First-principles data

* MgSnI4 (magnesium tin iodide) (P2/c): r2SCAN+rVV10 net magnetization 0.00 μB per atom
* CaPdH2 (calcium palladium hydride) (P4/mmm), (112) face: r2SCAN+rVV10 surface energy γ 0.94 J/m2
* Ga impurity in strained Si(001) under H (ε = +3%, Δμ_H = −0.365 eV): r2SCAN meta-GGA surface energy γ 0.686 J/m2, clearing chemical potential -1.07 eV, average surface stress 0.390 N/m, distance to the nearest phase boundary 0.16 eV, ΔE (segregation) -0.394 eV
* ScMo6S8 (scandium molybdenum sulfide) (R-3): r2SCAN meta-GGA net magnetization 0.00 μB per atom
* Co5Si2B (I4/mcm): r2SCAN meta-GGA mass density 7.56 g/cm3, formation energy with respect to competing phases 27 meV/atom, cohesive energy (E_coh) 5.19 eV/atom, DOS at E_F 0.46 per eV per atom
* BaPd2Sb2 (barium palladium antimonide) (I4/mmm), (103) face: r2SCAN+rVV10 work function 3.71 eV
* NC grafted onto the Si-polar (111) surface of 3C-SiC strained by −2.3%: DFT (PBEsol) (remark: counted from the hydrogen-terminated face) surface stress change -2.83 N/m
* +1.5% strained Au3Pd/Au(111) surface at 10000 Pa and 400 °C: VASP (RPBE) (remark: counted from water less hydrogen) energy of adsorbed oxygen 2.28 eV
* YIr2Si2 (I4/mmm): r2SCAN meta-GGA average volume per atom 16.4 A^3/atom [observed: YIr2Si2 (P4/nmm): volume 16.12 Å³/atom (293 K, diffraction)]
* KY2MnO5 (potassium yttrium manganese oxide) (Immm): r2SCAN+U ΔH_f -3.04 eV/atom
* SiOS (P212121): HSE06 hybrid DFT calculated E_g^dir 5.70 eV
* CrB-type YbSi: r2SCAN+rVV10 ΔH_f -0.76 eV/atom [observed: formation enthalpy -102.2 kJ/mol, or -0.5296 eV/atom (298 K, Knudsen effusion mass spectrometry and weight loss)]